Simulation summary

formula, space group, case, method, total magnetic moment per atom [μB/atom], measured
1T-VTe2, P-3m1, "+1% uniaxial strain along [0001], other dimensions held", rev-vdW-DF2+SOC, 0.26, -
Pd4Fe, #87, spins parallel, DFT-PBEsol, 0.89, -
AlCoSc2, #123, -, PBEsol+SOC, 0.13, -
GdLaGeN2O2, #156, -, DFT-PBEsol, 1.00, -
LuCe3Te2SeS, #6, -, DFT (LDA), 0.33, -
Co3NiHf8, #123, +0.75% biaxial strain in the (001) plane, DFT-PBEsol, 0.09, -
Zn6CoMn, #225, -, DFT-PBEsol, 0.39, -
CrS, #194, -, DFT-r2SCAN, 0.00, -
SmLiSe2, #166, -, DFT-r2SCAN, 1.25, -
hcp Co, #194, -, WC, 1.57, "saturation moment per atom 1.715 μB (single crystal, Magnetic balance from -183 degC up)"
Ca4Ir2Co2AlGa, C2, -, optPBE-vdW, 0.15, -
V2MgO4, #227, on the lattice of MgCo2O4, DFT-PBEsol, 0.44, -